Calculated properties

compound  space group  case  method  remark  result  measured
NbS3  Cmcm  -  HSE06+D3(BJ)  -  formation energy per atom -1.0 eV/atom  -
GeMg₆O₈  Fm3̄m  -0.8% (001) biaxial strain  BLYP  -  computed direct gap E_g,dir 4.696 eV  -
Br₂Zn  I4̄2d  -  GAM  -  computed VBM–CBM gap 3.1 eV  -
CrMn₂Pt  Fm3̄m  keeping the CrMn₂Co lattice  WC  doubtful  density of states N(E) averaged over approximately E_F ± 0.2 eV 1.139 states/eV per atom; mean Fermi velocity ⟨v_F⟩ 2.064 10⁵ m/s; spin polarisation near the Fermi level 17.63 %; maximum atom-resolved spin moment 3.045 Bohr magnetons  -
Ga₂GeO₆Zn  P3̄m1  -  BEEF-vdW  -  bulk elastic modulus 63 GPa  -
BiCuSr  P4/nmm  -  MS-B86bl  -  volume per atom 28 Å³ per atom  -
Cd₂SeTe  -  isolated sheet  HSE06  doubtful: this k-mesh is coarse for a metal  workfunction 4.9 eV  -
Sb2Te3  R-3m  -1.5% biaxial strain in the (10-10) plane  OFR2  -  density of states N(E) averaged over approximately E_F ± 0.2 eV 0.333 states/eV per atom  -
C₈H₁₂S₄  P1̄  -  rVV10  doubtful  hole effective mass (harmonic mean over directions) 1.992 mₑ  -
Au₃In₅Ni₃Pd  P3m1  -  vdW-DF2  doubtful: it includes the strain energy of another functional's geometry  formation energy per atom 0.1 eV/atom  -
ZrAgSn  Pnma  -  PBEsol  -  formation energy per atom -0.4 eV/atom  -
W2SSe2Te  P3m1  -0.8% biaxial strain in the (0001) plane  HSEsol  -  computed direct gap E_g,dir 1.436 eV  -
GaIrRhSc₃  I4/mmm  -  PET-MAD-S 1.6 (machine-learned potential)  -  min. optical phonon freq. at Γ (imag. as negative) 78.94 cm⁻¹  -
Cl₂Hg  P3̄m1  -  r²SCAN+D3(BJ)  -  formation energy per atom -0.8 eV/atom  Cl2Hg (orthorhombic, Pnma): formation enthalpy = -0.7749 eV/atom
ClO₃RbU  P2₁/m  +2% uniaxial strain parallel to [100]  r²SCAN  -  volume per atom 21 Å³ per atom  unstrained ClO3RbU (P21/m): volume = 20.88 Å³/atom (296 K, diffraction)
Co₅Ga₃  Cmmm  -  rMS-RPBEl  doubtful: it includes the strain energy of another functional's geometry  formation energy per atom -0.2 eV/atom  -
GeP₂Sn  I4̄2d  -  r²SCAN  -  ρ 4.629 g/cm³; average nearest-neighbor distance 2.456 angstrom; lattice parameter along the a axis 6.596 angstrom; c-axis length 8.354 angstrom; avg. NN distance at the Sn site (4 neighbors) 2.798 angstrom  -
Cu2SiSe3  Cc  +2.25% biaxial strain in the (010) plane  HSE06  -  computed VBM–CBM gap 1.3 eV  -
Ag₆Si  P4/mmm  -  PET-OMat-S (machine-learned potential)  -  min. optical phonon freq. at Γ (imag. as negative) 67.95 cm⁻¹  -
BaBi  P6₃/mmc  -  MACE-MPA-0 (machine-learned potential)  -  volume per atom 46 Å³ per atom  -
A7 P  R3̄m  -  rev-vdW-DF2  -  density of states N(E) averaged over approximately E_F ± 0.2 eV 0.145 states/eV per atom  -
Cd₄S₂SeTe  P3m1  -  r²SCAN  without LO-TO splitting  highest Γ-point phonon frequency 287 cm⁻¹  -
BaMnP₂V  I4̄m2  -  r²SCAN  doubtful: the cells may be in different spin or electronic states, so their differences needn't come from the stated change  formation energy per atom -1.0 eV/atom  -
Ir₇Zr  Fm3̄m  -2% uniaxial strain parallel to [110]  GFN1-xTB (tight binding)  -  volume per atom 16 Å³ per atom  -